Simulation summary

ZnCd2Te2Se (No. 8), temperature: 300 | HSE | lattice thermal conductivity in its best direction at 300 K by the Boltzmann equation in HSE06 5.82 W/(m K) | mean lattice thermal conductivity with one isotope of each element at 300 K by the Boltzmann equation in HSE06 5.61 W/(m K) | share of the heat-carrying phonons' scattering that is by four-phonon collisions at 300 K by the Boltzmann equation in HSE06 16.3 % | free path beyond which half of the heat is carried at 300 K by the Boltzmann equation in HSE06 146.2 nm | lattice thermal conductivity along a at 300 K by the Boltzmann equation in HSE06 5.81 W/(m K) | lattice thermal conductivity along b at 300 K by the Boltzmann equation in HSE06 5.66 W/(m K)
Ge2Te3 (P-31m), temperature: 300 | HSE06+D3 (remark: without scattering by electrons) | lattice thermal conductivity in its best direction at 300 K by the Boltzmann equation in HSE06 2.13 W/(m K) | mean lattice thermal conductivity with one isotope of each element at 300 K by the Boltzmann equation in HSE06 1.96 W/(m K) | lattice thermal conductivity along a at 300 K by the Boltzmann equation in HSE06 2.13 W/(m K) | lattice thermal conductivity along b at 300 K by the Boltzmann equation in HSE06 2.13 W/(m K) | lattice thermal conductivity along c at 300 K by the Boltzmann equation in HSE06 1.55 W/(m K)
ZnCdMg2S4 (No. 121), temperature: 300 | HSE | lattice thermal conductivity in its best direction at 300 K by the Boltzmann equation in HSE06 11.54 W/(m K) | mean lattice thermal conductivity with one isotope of each element at 300 K by the Boltzmann equation in HSE06 10.90 W/(m K) | share of the heat-carrying phonons' scattering that is by four-phonon collisions at 300 K by the Boltzmann equation in HSE06 10.0 % | free path beyond which half of the heat is carried at 300 K by the Boltzmann equation in HSE06 144.1 nm | lattice thermal conductivity along a at 300 K by the Boltzmann equation in HSE06 11.54 W/(m K) | lattice thermal conductivity along b at 300 K by the Boltzmann equation in HSE06 11.54 W/(m K)
SnGa2Te (No. 122), temperature: 300 | HSE | lattice thermal conductivity in its best direction at 300 K by the Boltzmann equation in HSE06 8.77 W/(m K) | mean lattice thermal conductivity with one isotope of each element at 300 K by the Boltzmann equation in HSE06 8.55 W/(m K) | share of the heat-carrying phonons' scattering that is by four-phonon collisions at 300 K by the Boltzmann equation in HSE06 11.9 % | free path beyond which half of the heat is carried at 300 K by the Boltzmann equation in HSE06 193.5 nm | lattice thermal conductivity along a at 300 K by the Boltzmann equation in HSE06 8.77 W/(m K) | lattice thermal conductivity along b at 300 K by the Boltzmann equation in HSE06 8.77 W/(m K)
ZnMg2O3 (No. 71), temperature: 300 | HSE | lattice thermal conductivity in its best direction at 300 K by the Boltzmann equation in HSE06 18.94 W/(m K) | mean lattice thermal conductivity with one isotope of each element at 300 K by the Boltzmann equation in HSE06 17.08 W/(m K) | share of the heat-carrying phonons' scattering that is by four-phonon collisions at 300 K by the Boltzmann equation in HSE06 9.5 % | free path beyond which half of the heat is carried at 300 K by the Boltzmann equation in HSE06 193.0 nm | lattice thermal conductivity along a at 300 K by the Boltzmann equation in HSE06 18.94 W/(m K) | lattice thermal conductivity along b at 300 K by the Boltzmann equation in HSE06 15.12 W/(m K)
Al4SiC4 (No. 186) | HSE | lattice thermal conductivity in its best direction at 300 K by the Boltzmann equation in HSE06 34.97 W/(m K)
antiperovskite SnCa3O, temperature: 300 | HSE | lattice thermal conductivity in its best direction at 300 K by the Boltzmann equation in HSE06 6.25 W/(m K) | mean lattice thermal conductivity with one isotope of each element at 300 K by the Boltzmann equation in HSE06 6.39 W/(m K) | share of the heat-carrying phonons' scattering that is by four-phonon collisions at 300 K by the Boltzmann equation in HSE06 10.2 % | free path beyond which half of the heat is carried at 300 K by the Boltzmann equation in HSE06 12.2 nm | lattice thermal conductivity along a at 300 K by the Boltzmann equation in HSE06 6.25 W/(m K) | lattice thermal conductivity along b at 300 K by the Boltzmann equation in HSE06 6.25 W/(m K) [experimental value: SnCa3O (Pm-3m): thermal conductivity 1.7 W/(m K) (polycrystal, doped, 290 K, four-contact measurement)]
stannite-type ZnCu2SiTe4, temperature: 300 | HSE | lattice thermal conductivity in its best direction at 300 K by the Boltzmann equation in HSE06 7.75 W/(m K) | mean lattice thermal conductivity with one isotope of each element at 300 K by the Boltzmann equation in HSE06 7.37 W/(m K) | share of the heat-carrying phonons' scattering that is by four-phonon collisions at 300 K by the Boltzmann equation in HSE06 15.0 % | free path beyond which half of the heat is carried at 300 K by the Boltzmann equation in HSE06 127.0 nm | lattice thermal conductivity along a at 300 K by the Boltzmann equation in HSE06 7.75 W/(m K) | lattice thermal conductivity along b at 300 K by the Boltzmann equation in HSE06 7.75 W/(m K)